Calculated properties

Al3PdHf2 (R-3m) by r²SCAN+D3(BJ) -> volume per atom 16.7 Å³ per atom
PdPtTa2 (Cmmm), (001) in-plane biaxial strain of +1.5% by HSE06 -> volume per atom 16.4 Å³ per atom
Ga7Sb5As2 (R3m), at 1 GPa by PBEsol -> volume per atom 26.4 Å³ per atom
InAgAu (F-43m) by BEEF-vdW -> volume per atom 24.1 Å³ per atom
InAl4Sb5 (Imm2) by PBEsol -> volume per atom 30.3 Å³ per atom
C49-titanium disilicide, (100) in-plane biaxial strain of +1% by OFR2 -> volume per atom 14.3 Å³ per atom; vs measured: unstrained TiSi2 (Fddd): volume 14.14 Å³/atom (diffraction)
half-Heusler NiZrGe (F-43m) by LDA -> volume per atom 16.0 Å³ per atom
dihafnium silicide (I4/mcm), under uniaxial strain of -2% in the [110] direction by TM -> volume per atom 18.0 Å³ per atom
Ga5In2P7 (R3m) by PBEsol -> volume per atom 21.6 Å³ per atom
ordered Rb0.25K0.75NaS (I4mm) by MACE-MPA-0 (machine-learned potential) -> volume per atom 27.0 Å³ per atom
CaGeN (P4/nmm), under uniaxial strain of +1% in the [001] direction by MACE-MPA-0 (machine-learned potential) -> volume per atom 16.1 Å³ per atom
Sn2CaSe3 (I4/mmm) by rev-vdW-DF2 -> volume per atom 27.9 Å³ per atom
GaIrSc (P-6m2) by HSEsol+SOC -> volume per atom 16.3 Å³ per atom
CaSrSb (I4/mmm) by PET-OMat-S (machine-learned potential) -> volume per atom 35.0 Å³ per atom
GaBNAs (P-6m2) by r²SCAN+D3(BJ) -> volume per atom 16.0 Å³ per atom
Hf2NaN3 (P-3m1) by mBEEF -> volume per atom 12.3 Å³ per atom
GaZn2Ti (P4/mmm) by LDA -> volume per atom 13.9 Å³ per atom
PtCo3Si4 (R3) by GFN1-xTB (tight binding) -> volume per atom 12.6 Å³ per atom
Bi2CuAgS2Te2 (C2) by HISS -> volume per atom 29.6 Å³ per atom
RuNb3 (P4/mmm) by HSE06 -> volume per atom 16.6 Å³ per atom
ordered RhCd0.5Hg1.5 (Cmmm), under uniaxial strain of +1.5% in the [010] direction by HSE06 -> volume per atom 18.0 Å³ per atom
ZrCu5 (P6/mmm) by HISS+SOC -> volume per atom 14.0 Å³ per atom
Mg2Nb2S7 (C2/m) by r2SCAN -> volume per atom 24.8 Å³ per atom
ordered Sr0.5Ca0.5YAu2Zn2 (C2/m), (001) in-plane biaxial strain of +2.4% by r2SCAN -> volume per atom 22.8 Å³ per atom
Mg3ZnIn2 (P4/mmm) by r2SCAN -> volume per atom 21.0 Å³ per atom
Mo3S3Se2Te (Cm), (001) in-plane biaxial strain of +0.75% by r²SCAN+D3(BJ) -> volume per atom 20.3 Å³ per atom
ordered CsMg0.5Cd0.5P (P-4m2) by PET-MAD-S 1.6 (machine-learned potential) -> volume per atom 29.2 Å³ per atom
Bi2SrS6 (P-31m) by r2SCAN -> volume per atom 28.2 Å³ per atom
Be4Se3O (P-43m) by r2SCAN -> volume per atom 14.1 Å³ per atom
lead dioxide (Pnnm), at 4.5 GPa by HSE06 -> volume per atom 13.4 Å³ per atom; vs measured: PbO2 (P42/mnm) at ambient pressure: volume 13.87 Å³/atom (diffraction)
Cs2Na3LiAsP (Pm) by PET-OMat-S (machine-learned potential) -> volume per atom 32.2 Å³ per atom
TiAs2S6 (R3), -1.5% biaxial strain in the (0001) plane by HSE06+D3 -> volume per atom 23.7 Å³ per atom